r2SCAN+U predicts that Mg5VO6 in C2/m has a largest atomic magnetic moment of 2.24 μB, a saturation magnetization of 0.00 T and an energy by which FM order is favored over the best competing order of -4 meV per magnetic atom.
r2SCAN meta-GGA predicts that Cr$_{23}$C$_{6}$ in Fm$\bar{3}$m (remark: the magnetic order is undecided) has a largest atomic magnetic moment of 2.40 μB, a saturation magnetization of 0.06 T and a magnitude of the spin polarisation of the Fermi-level density of states of 7 %.
r2SCAN+U predicts that MgFeTi$_{4}$O$_{10}$ in Amm2 has a largest atomic magnetic moment of 3.40 μB, a saturation magnetization of 0.00 T and an energy by which FM order is favored over the best competing order of -12 meV per magnetic atom.
r2SCAN meta-GGA predicts that Heusler Co$_{2}$VAl has a largest atomic magnetic moment of 1.12 μB, a saturation magnetization of 0.50 T, a magnitude of the spin polarisation of the Fermi-level density of states of 100 % and an energy by which FM order is favored over the best competing order of 98 meV per magnetic atom. When Co2VAl (Fm-3m) is measured, the ordered moment is 0.92 μB (for Co) and the saturation moment per atom is 0.46 μB (L2_1).
r2SCAN+U predicts that Ba$_{3}$Ti$_{3}$O$_{8}$ in P$\bar{1}$ has a largest atomic magnetic moment of 0.64 μB, a saturation magnetization of 0.00 T and an energy by which FM order is favored over the best competing order of -68 meV per magnetic atom.
r2SCAN meta-GGA predicts that ZrMn6Si6 in P6/mmm has a largest atomic magnetic moment of 2.22 μB, a saturation magnetization of 0.00 T, a magnitude of the spin polarisation of the Fermi-level density of states of 0.00 % and an energy by which FM order is favored over the best competing order of -21 meV per magnetic atom.
r2SCAN meta-GGA gives Mn$_{6}$Fe$_{7}$ in C2/m a largest atomic magnetic moment of 3.37 μB, a saturation magnetization of 0.00 T and a magnitude of the spin polarisation of the Fermi-level density of states of 0.00 %.
r2SCAN meta-GGA predicts that Hf$_{3}$Co$_{4}$Ge$_{2}$Si$_{2}$ in Immm has a largest atomic magnetic moment of 0.62 μB, a saturation magnetization of 0.15 T, a magnitude of the spin polarisation of the Fermi-level density of states of 1 % and an energy by which FM order is favored over the best competing order of 4 meV per magnetic atom.
r2SCAN+U gives KCrF3 in I4/mcm a largest atomic magnetic moment of 3.10 μB, a saturation magnetization of 0.00 T and an energy by which FM order is favored over the best competing order of -3 meV per magnetic atom. Experiment gives KCrF3 (C2/m) an ordered moment of 3.34 μB (for Cr, at 10 K, by neutron diffraction, on a polycrystal).
r2SCAN meta-GGA gives Fe$_{2}$Ir$_{3}$ in I4/mmm a largest atomic magnetic moment of 3.08 μB, a saturation magnetization of 0.00 T, a magnitude of the spin polarisation of the Fermi-level density of states of 0.00 % and an energy by which FM order is favored over the best competing order of -187 meV per magnetic atom.
r2SCAN+U+rVV10 predicts that Tl$_{2}$Ni(H$_{2}$P$_{2}$O$_{7}$)$_{2}$·2H$_{2}$O in P$\bar{1}$ (remark: the magnetic order is undecided) has a largest atomic magnetic moment of 1.74 μB, a saturation magnetization of 0.07 T and an energy by which FM order is favored over the best competing order of 0.0 meV per magnetic atom.
r2SCAN+U gives La$_{4}$MgMo$_{2}$O$_{12}$ in P$\bar{1}$ a largest atomic magnetic moment of 0.50 μB, a saturation magnetization of 0.00 T and an energy by which FM order is favored over the best competing order of -2 meV per magnetic atom.